| Compound | Symmetry | Case | Method | Remark | Result | measured |
|---|---|---|---|---|---|---|
| GaBAs<sub>2</sub> | P3m1, no. 156 | - | PBE | doubtful | density of states within about 0.2 eV of the Fermi energy 0.041 states/eV per atom | - |
| TiTaC<sub>2</sub> | P4/mmm, no. 123 | - | r2SCAN+rVV10 | - | density of states within about 0.2 eV of the Fermi energy 0.279 states/eV per atom; average v<sub>F</sub> 7.240 10⁵ m/s | - |
| antifluorite copper(I) telluride | - | - | PBEsol+D3(BJ) | - | density of states within about 0.2 eV of the Fermi energy 0.043 states/eV per atom | - |
| TiTaSi<sub>4</sub> | F222, no. 22 | at 16 GPa | AM05 | - | density of states within about 0.2 eV of the Fermi energy 0.239 states/eV per atom | - |
| Hf<sub>2</sub>Zr<sub>2</sub>C<sub>3</sub>N | R-3m, no. 166 | - | PBE | - | density of states within about 0.2 eV of the Fermi energy 0.169 states/eV per atom | - |
| MnCo<sub>2</sub> | P-3m1, no. 164 | - | LDA | - | density of states within about 0.2 eV of the Fermi energy 1.495 states/eV per atom; average v<sub>F</sub> 2.962 10⁵ m/s | - |
| Zr<sub>2</sub>TiC<sub>3</sub> | P-3m1, no. 164 | - | LDA | - | density of states within about 0.2 eV of the Fermi energy 0.151 states/eV per atom | - |
| Co (cobalt) | Fm-3m, no. 225 | - | r2SCAN | - | density of states within about 0.2 eV of the Fermi energy 0.667 states/eV per atom; average v<sub>F</sub> 5.485 10⁵ m/s; spin polarisation of the electronic states near the Fermi level -63.57 %; largest on-site spin moment 1.981 μB | Co (cubic close-packed (fcc), nanocrystalline, Fm-3m): ordered moment = 1.8 μB (film, 21.6 nm, for Co, 300 K, SQUID magnetometry) |
| CoCuGe<sub>2</sub> | Pmn2<sub>1</sub>, no. 31 | +1% biaxial strain in the (100) plane, other dimensions held | PW91 | - | density of states within about 0.2 eV of the Fermi energy 0.405 states/eV per atom | - |
| Pt2BeGa | Fm-3m | - | LDA | - | density of states within about 0.2 eV of the Fermi energy 0.463 states/eV per atom; average v<sub>F</sub> 7.137 10⁵ m/s | - |
| MoSi2 | Fm-3m | - | r2SCAN | - | density of states within about 0.2 eV of the Fermi energy 0.820 states/eV per atom; average v<sub>F</sub> 4.611 10⁵ m/s; structural energy difference relative to the P6222 form 840.9 meV per atom | - |
| L12 TaRh<sub>3</sub> | Pm-3m, no. 221 | - | PBE | - | density of states within about 0.2 eV of the Fermi energy 0.571 states/eV per atom; average v<sub>F</sub> 5.029 10⁵ m/s | - |
| HfWC | P3m1, no. 156 | - | PBEsol | - | density of states within about 0.2 eV of the Fermi energy 0.363 states/eV per atom; average v<sub>F</sub> 2.261 10⁵ m/s; G<sub>H</sub> 114.7 GPa; VRH Young's modulus 298.1 GPa; C11 438.3 GPa; C12 161.0 GPa | - |
| Pt<sub>3</sub>PdGeSi<sub>3</sub> | Pm, no. 6 | - | r2SCAN | - | density of states within about 0.2 eV of the Fermi energy 0.232 states/eV per atom | - |
| Bi<sub>2</sub>RuAlO<sub>6</sub> | R-3, no. 148 | - | r2SCAN | - | density of states within about 0.2 eV of the Fermi energy 0.401 states/eV per atom; spin polarisation of the electronic states near the Fermi level -99.85 %; largest on-site spin moment 0.764 μB | - |
| Ag<sub>3</sub>Cu<sub>3</sub>Sn<sub>2</sub> | Pm, no. 6 | -1% biaxial strain in the (001) plane | PBE | - | density of states within about 0.2 eV of the Fermi energy 0.248 states/eV per atom; strain energy per atom 0.717 meV per atom; ⟨σ<sub>∥</sub>⟩ (tension positive) -0.577 GPa | - |
| Pb<sub>2</sub>SbVO<sub>6</sub> | Pmm2, no. 25 | - | PBEsol | - | density of states within about 0.2 eV of the Fermi energy 0.306 states/eV per atom; spin polarisation of the electronic states near the Fermi level 81.01 %; largest on-site spin moment 1.129 μB | - |
| AgAl | P3m1 | on the lattice of CoAl | PBEsol | - | density of states within about 0.2 eV of the Fermi energy 0.233 states/eV per atom; average v<sub>F</sub> 7.360 10⁵ m/s; direction-averaged Drude plasma frequency 6.565 eV; unscreened plasma energy in the basal plane 6.498 eV; Drude plasma energy ħω_p along the c axis 6.698 eV; direction-averaged ρλ 11.39 10⁻¹⁶ Ω m² | - |
| rhombohedral Cr₂AlNbS₆ | R3 | - | PBEsol | - | density of states within about 0.2 eV of the Fermi energy 0.321 states/eV per atom; spin polarisation of the electronic states near the Fermi level -58.64 %; largest on-site spin moment 2.414 μB | - |
| BaMgBiCl | P4/nmm, no. 129 | at 1.5 GPa | PBEsol | - | density of states within about 0.2 eV of the Fermi energy 0.296 states/eV per atom | - |
| Heusler Ni<sub>2</sub>MnSn | - | +1.6% biaxial strain in the (111) plane, other dimensions held | BLYP | - | density of states within about 0.2 eV of the Fermi energy 0.653 states/eV per atom; average v<sub>F</sub> 4.417 10⁵ m/s; spin polarisation of the electronic states near the Fermi level -28.52 %; largest on-site spin moment 3.623 μB | - |
| BSb<sub>3</sub>As<sub>4</sub> | Amm2, no. 38 | on the lattice of BAl3As4 | PBEsol+D3 | - | density of states within about 0.2 eV of the Fermi energy 0.376 states/eV per atom | - |
| ScTe<sub>2</sub>Sb<sub>3</sub>Se | R3m, no. 160 | - | vdW-DF-C09 | doubtful | density of states within about 0.2 eV of the Fermi energy 0.156 states/eV per atom | - |
| NbSSe | - | freestanding sheet, +1.5% biaxial strain in its plane | AM05 | - | density of states within about 0.2 eV of the Fermi energy 0.957 states/eV per atom; strain energy per atom 6.408 meV per atom; avg. in-plane σ<sub>2D</sub> (tension > 0) 1.934 N/m | - |
| SbPbS2 | P63/mmc | - | r2SCAN | doubtful | density of states within about 0.2 eV of the Fermi energy 0.286 states/eV per atom | - |
| NbPtS4 | P2/m | at 0.5 GPa | GFN1-xTB (tight binding) | - | density of states within about 0.2 eV of the Fermi energy 0.894 states/eV per atom | - |
| ordered PbGe<sub>0.5</sub>Si<sub>2.5</sub> | Cmm2, no. 35 | - | PBEsol | - | density of states within about 0.2 eV of the Fermi energy 0.062 states/eV per atom | - |
| RbN<sub>2</sub> | I4/mmm, no. 139 | - | r2SCAN | - | density of states within about 0.2 eV of the Fermi energy 0.660 states/eV per atom; average v<sub>F</sub> 3.318 10⁵ m/s | - |
| CuSnO2 | P4mm | - | rev-vdW-DF2 | doubtful | density of states within about 0.2 eV of the Fermi energy 0.409 states/eV per atom | - |
| Sr<sub>2</sub>CuO<sub>2</sub>I<sub>2</sub> | - | freestanding sheet, -0.5% biaxial strain in its plane | PBE+D3(BJ) | doubtful | density of states within about 0.2 eV of the Fermi energy 0.132 states/eV per atom | - |
| ZnPbS<sub>2</sub> | P4mm, no. 99 | - | WC | - | density of states within about 0.2 eV of the Fermi energy 0.151 states/eV per atom; average v<sub>F</sub> 4.787 10⁵ m/s | - |
| MgHfNb<sub>2</sub> | Pmm2, no. 25 | at 8 GPa | SCAN | - | density of states within about 0.2 eV of the Fermi energy 1.002 states/eV per atom | - |